DFT results

Calculations on Cu2NBr (P-6m2) with DFT (PBEsol) yield a density of 5.792 g/cm^3, a mean nearest-neighbour distance of 2.012 Å, a unit-cell parameter a of 3.593 Å, a c of 17.01 Å and an avg. 1NN shell distance (Br site) of 2.071 Å.
With DFT (r2SCAN), we obtain for Ni2In3 (P-3m1) (+1.5% uniaxial strain along [11-20]) an average transverse strain of -0.427 %.
With DFT (PBEsol), we obtain for Cs3KPd2H4 (Amm2) a lowest Γ-point phonon frequency excluding acoustic modes (imaginary reported as negative) of 27.13 cm⁻¹.
With GFN1-xTB (tight binding), we obtain for NiRu₉ (P6̄m2, no. 187) (biaxially strained by -1.2% in the (0001) plane) a strain energy of 5.481 meV per atom and a mean in-plane stress σ∥ (positive = tensile) of -5.538 GPa.
Calculations on HfTi2N3 (C2/m) (+0.5% biaxial strain in the (010) plane) with DFT (PBEsol) yield a DOS near EF (about ±0.4 eV) of 0.387 states/eV per atom, a strain energy of 0.978 meV per atom and a mean in-plane stress σ∥ (positive = tensile) of 3.213 GPa.
As measured, NpPd3 (Pm-3m) has a volume of 17.17 Å³/atom (diffraction). Calculations on NpPd3 (P63/mmc) with DFT-LDA yield a V/N of 16.4 Å3/atom.
Calculations on Fe₆Ga₂N (P4/mmm, no. 123) with HSEsol yield a calculated energy gap of 0.00 eV.
Calculations on Ba3SrTa2O9 (P63/m) (+2.4% biaxial strain in the (0001) plane) with DD-r2SCANH yield a calculated energy gap of 6.61 eV.
With DFT (PBEsol), we obtain for Ba₂H₃N₃Sr₄ (C2/m, no. 12) (biaxially strained by +0.5% in the (010) plane) an electron effective mass of 0.55 m_e.
With DFT (PBEsol), we obtain for CoTa₂Zn (P4/mmm, no. 123) a bulk elastic modulus of 196 GPa.
With EAM (force field), we obtain for CoFeNi₂ (I4/mmm, no. 139) (biaxially strained by +2.4% in the (001) plane) a strain energy of 3.946 meV per atom and a mean in-plane stress σ∥ (positive = tensile) of 1.959 GPa.
With r2SCAN+D3(BJ)-ATM, we obtain for C₄H₆N₆O₃ (C2/c, no. 15) (under 2 GPa pressure) a calculated smallest direct gap of 2.473 eV.
Calculations on tungsten sulfoselenide (C2/m, no. 12) (C2/m-ordered, unlike-pair fraction 65%) with r2SCAN+D3(BJ) yield a formation energy from the elements of -0.80 eV/atom.
With SOGGA11-X, we obtain for ilmenite-type ZnGeO3 (R-3) a calculated energy gap of 6.58 eV.
Calculations on InGa4AsPSb3 (P1) with MACE-MPA-0 (machine-learned potential) yield a lowest Γ-point phonon frequency excluding acoustic modes (imaginary reported as negative) of 42.76 cm⁻¹.
With hybrid DFT (HSE06), we obtain for Al₆NiPtTi₄ (Imm2, no. 44) (biaxially strained by +0.5% in the (001) plane) a V/N of 15.1 Å3/atom.